Simulation summary

Formula & Symmetry & System & lab value & Functional & Remark & Result \\
\hline
strontium titanium hafnium oxide (SrTi2HfO6) & #155 & - & - & DFT-r2SCAN & - & electronic density of states near the Fermi level (within about 0.2 eV) 0.300 states/eV per atom; spin polarization near EF 82.95 %; maximum local spin moment 0.584 μ_B \\
Ta3VO10 & Pm & at 20 GPa & - & MACE-MPA-0 (machine-learned potential) & - & mean atomic volume 12.6 Å³/atom \\
NbCl5 (niobium pentachloride) & #87 & - & - & optB88-vdW & doubtful & reciprocal of the direction-averaged inverse hole effective mass 3.034 m_e \\
Ta2Nb4Se15 & Cm & - & - & DFT-r2SCAN & - & ρ_calc 5.640 g/cm3; average nearest-neighbor distance ⟨dNN⟩ 2.520 angstrom; unit-cell parameter a 16.17 angstrom; lattice constant b 9.020 angstrom; unit-cell parameter c 8.981 angstrom; lattice parameter β (conventional cell) 120.5 ° \\
Mo6S8Sb & #148 & - & - & PW91 & doubtful & electronic density of states near the Fermi level (within about 0.4 eV) 0.386 states/eV per atom \\
rock-salt lanthanum phosphide & #225 & - & volume 27.34 Å³/atom (diffraction) & PBE+D4 & - & mean atomic volume 27.1 Å³/atom \\
barium ruthenium tin oxide (Ba2RuSnO6) & #123 & +1% biaxial strain parallel to (001), zero out-of-plane strain & - & DFT-PBEsol & - & average nearest-neighbor distance ⟨dNN⟩ 2.187 angstrom; shortest Sn–neighbor distance in the first coordination shell 2.026 angstrom; longest Sn–X distance (X = first-shell neighbor) 2.098 angstrom \\
monoclinic barium bismuthate & #12 & applied [010]–[001] shear of +2.25% & - & r2SCAN+rVV10 & doubtful: so small a gap may close between the k-points & computed Eg 0.05 eV \\
wurtzite magnesium telluride & #186 & +1.6% (11-20) biaxial strain & unstrained MgTe (β, wurtzite, P63mc): static permittivity 6.1 & DFT-PBE & - & static dielectric constant ε0 8.1 \\
gallium aluminum oxide (Ga3AlO6) & #8 & uniaxial strain ε = -0.75% along [001] & - & DFT-PBE & - & mean atomic volume 10.6 Å³/atom \\
cubic barium fluoride & - & uniaxial strain ε = +0.8% along [111] & unstrained BaF2 (fluorite, Fm-3m): smallest direct gap 11.0 eV (single crystal, Γ15-Γ1 interband transition, above exciton peak, reflection spectra) & PBEsol0 & - & computed minimum direct band gap 9.344 eV \\
NdGaO3 & Pm-3m & - & NdGaO3 (Pnma): ordered moment 1.1 μB (for Nd, roughly, below about 1 K, by neutron diffraction, on a powder) & DFT-PBE & - & electronic density of states near the Fermi level (within about 0.2 eV) 1.436 states/eV per atom; spin polarization near EF 100 %; maximum local spin moment 2.881 μ_B \\
TaCo2Al intermetallic & #123 & - & - & MACE-MPA-0 (machine-learned potential) & - & bulk modulus B0 207 GPa \\
barium silicide (Ba3Si4) & #136 & +0.75% (110) biaxial strain & - & DFT-PBEsol & - & mean atomic volume 30.0 Å³/atom \\
sodium lanthanum zirconium oxide (Na2La2Zr3O10) & #139 & in the Na2La2Ti3O10 lattice & - & DFT-r2SCAN & doubtful & reciprocal of the direction-averaged inverse hole effective mass 1.354 m_e \\
rock-salt barium telluride & #225 & uniaxial strain ε = -1.2% along [001] & unstrained BaTe (Fm-3m): density 5.13 g/cm³ (298 K) & DFT-PBE & - & ρ_calc 4.985 g/cm3; average nearest-neighbor distance ⟨dNN⟩ 3.502 angstrom; shortest Ba–neighbor distance in the first coordination shell 3.502 angstrom; longest Ba–X distance (X = first-shell neighbor) 3.550 angstrom; mean transverse strain ε_trans 0.146 % \\
platinum zirconium tin selenide (PtZrSnSe6) & - & 2D sheet & - & HSEsol & - & computed Eg 1.36 eV \\
barium strontium bismuth chloride (BaSrBiCl) & #123 & - & - & BLYP & without LO-TO splitting & highest optical phonon frequency at Γ 102 cm-1 \\
lead tin oxide (PbSnO2) & #99 & - & - & GW (G0W0 from PBE) & - & computed minimum direct band gap 2.324 eV \\
lead silicide (Pb3Si) & #160 & - & - & PET-MAD-S 1.6 (machine-learned potential) & - & second-order elastic constant C44 13.17 GPa; Poisson's ratio (Hill) 0.343; longitudinal wave velocity of the polycrystalline aggregate 2.733 km/s; S-wave velocity of the polycrystalline material 1.336 km/s; θD^el 135.6 K \\
CdI2 & - & sheet & - & DFT-PBEsol & without LO-TO splitting & highest optical phonon frequency at Γ 147 cm-1 \\
brucite (H2MgO2) & - & - & - & rVV10 & - & Γ-point frequency of the computational cell's topmost phonon branch 3676 cm-1 \\
CSiTaZr & #160 & - & - & MACE-MPA-0 (machine-learned potential) & - & lowest Γ-point phonon frequency excluding acoustic modes (imaginary reported as negative) 100.4 cm-1 \\
titanium vanadium silicide (Ti3V2Si3) & #193 & -1% (10-10) biaxial strain & - & PET-OMAD-S (machine-learned potential) & - & mean atomic volume 13.8 Å³/atom \\